DFT results

- tetragonal CrMnCsF<sub>6</sub> (space group P4<sub>1</sub>22): r2SCAN+U net magnetization 0.00 μ_B/atom
- tetragonal V<sub>5</sub>C<sub>2</sub>H<sub>4</sub> (space group I4/mmm): DFT (PBE) formation enthalpy -0.32 eV atom⁻¹
- Li2ZrN2 (space group P-3m1): hybrid DFT (HSE06) cell volume per atom 10.0 Å^3/atom
- monoclinic Cr<sub>3</sub>O<sub>2</sub>F<sub>4</sub> (space group P2<sub>1</sub>/c): r2SCAN+U maximum atomic magnetic moment μ<sub>max</sub> 3.06 Bohr magnetons, saturation magnetic polarisation J<sub>s</sub> 0.00 T, min(E<sub>non</sub>-FM) − E<sub>FM</sub> -1.2 meV per magnetic atom
- tetragonal AgCs<sub>2</sub>ICl<sub>6</sub> (space group I4/mmm): r2SCAN+rVV10 calculated lowest direct bandgap 0.90 eV
- orthorhombic Fe<sub>4</sub>Na<sub>5</sub>O<sub>9</sub> (space group Imm2): r2SCAN+U ρ<sub>calc</sub> 3.21 g cm⁻³, ΔE vs. competing phases 113 meV per atom
- La2Cu2In (space group P4/mbm), species: Si: DFT (r2SCAN) −ΔE for reaction with Si(s) 1.52 eV atom⁻¹, first-step mass gain due to Si uptake 5.4 %
- monoclinic Cr<sub>3</sub>LiCs<sub>2</sub>F<sub>10</sub> (space group C2/m): r2SCAN+U (remark: the magnetic order is undecided) maximum atomic magnetic moment μ<sub>max</sub> 2.84 Bohr magnetons, saturation magnetic polarisation J<sub>s</sub> 0.14 T, min(E<sub>non</sub>-FM) − E<sub>FM</sub> -104 meV per magnetic atom
- monoclinic Ho<sub>2</sub>B<sub>3</sub>F<sub>15</sub> (space group C2): hybrid DFT (HSE06) ρ<sub>calc</sub> 3.76 g cm⁻³, ΔE vs. competing phases 4 meV per atom
- Ti8W3Rh5 (space group Pm-3m): DFT (r2SCAN) formation enthalpy -0.57 eV atom⁻¹
- tetragonal RuLaSi (space group P4/nmm), compare: unasked: DFT-LDA volume in the local-density approximation 20.29 Å^3/atom, energy of formation ΔE<sub>f</sub> (DFT-LDA) -0.790 eV atom⁻¹ [experiment: volume 20.92 Å³/atom (diffraction)]
- orthorhombic Ba<sub>2</sub>H<sub>2</sub>O (space group Pnma): diffusion Monte Carlo on cohesion (with LDA's fixed nodes, against r2SCAN+rVV10) change in cohesive energy on going from DFT to diffusion QMC -0.22 eV atom⁻¹